Simulation summary

Compound; Space group; Case; Method; Remark; Result; experiment
TlAgScBr6; C2; -; r²SCAN+rVV10; -; "hole mass mh at 8 degrees from [101] 1.2 m_e; hole mass mh at 4 degrees from [10−1] 3.4 m_e; hole effective mass along b 4.1 m_e"; -
Sr3Pd4Sn2; C2/m; -; DFT (r2SCAN); -; "small-sphere absorption in water over the 400–700 nm range 32 μm²/μm³; small-sphere absorption in water over the 700–1350 nm range 4.9 μm²/μm³"; -
Tl4BiCl7; C2/m; -; r²SCAN+rVV10 shifted to the HSE06 gap; -; "refractive index n (λ → ∞) 2.14; ε∞ 4.58; real refractive index (589 nm) 2.26; Δn (long-wavelength limit) 0.108; birefringence Δn at 589 nm 0.189; energy at which direct absorption first reaches 1 per micrometre 2.82 eV"; -
Ag7S2F2; C2/m; -; DFT (r2SCAN); -; "electric field gradient Vzz at S 7.97 ×10²¹ V/m²; electric field gradient asymmetry η at the sulfur nucleus 0.05; magnitude of the S quadrupole coupling constant 13.4 MHz; highest nuclear quadrupole resonance frequency of sulfur 6.69 MHz; electric field gradient Vzz at F 6.77 ×10²¹ V/m²; electric field gradient asymmetry η at the fluorine nucleus 0.06"; -
VNi12Ge3; P4/mmm; -; DFT (r2SCAN); -; "lightness (L*) 86; colour parameter a* -1; CIE b* 6; chroma C* 6"; -
TiNb; P2_1/m; -; DFT (r2SCAN); metallic, and in good metals electrons carry most of the heat; "B/G 4.45; longitudinal sound velocity 4.95 km/s; S-wave velocity VS 2.06 km/s; mean sound speed 2.33 km/s; TD 267 K; theoretical minimum κL 0.75 W m⁻¹ K⁻¹"; TiNb (alloy, Im-3m): Debye temperature = 236 K (calorimetric, low-temperature specific heat)
In2AlF9; P321; -; r²SCAN shifted to the HSE06 gap; -; "refractive index n (λ → ∞) 1.38; ε∞ 1.91; real refractive index (589 nm) 1.39; Δn (long-wavelength limit) 0.004; birefringence Δn at 589 nm 0.004; Abbe number Vd 90"; -
Hg3AsO4; P2_1/c; -; DFT (r2SCAN); -; "hole DOS mass mdh 0.81 m_e; Nv at 300 K 1.8e+19 cm^-3; valence-band separation Ev1 − Ev2 0.27 eV"; -
C5H7N3OS2; P-1; -; r²SCAN+rVV10; -; "⟨q_Bader⟩(C) 0.52 e; ⟨q_Bader⟩(H) 0.14 e; ⟨q_Bader⟩(O) -1.23 e; ⟨q_Bader⟩(N) -0.97 e; ⟨q_Bader⟩(S) 0.29 e"; -
AuRhS2; R-3m; -; DFT (r2SCAN); -; ΔHf -0.50 eV per atom; -
AgRuO3; R-3c; 99Ru Mössbauer spectrum; DFT (r2SCAN); -; "isomer shift at Ru nuclei with respect to a metallic Ru absorber -0.03 mm/s; Ru Mössbauer quadrupole coupling constant e²qQ 0.45 mm/s; electric field gradient Vzz at Ru 5.79 ×10²¹ V/m²; electric field gradient asymmetry η at the ruthenium nucleus 0.00"; -
TaCrFe4; P-3m1; -; DFT (r2SCAN); -; "unsigned on-site spin magnetic moment (Ta, w/ SOC) 0.29 Bohr magnetons; unsigned on-site spin magnetic moment (Cr, w/ SOC) 3.46 Bohr magnetons; total ms (with SOC) 5.30 μB per formula unit"; -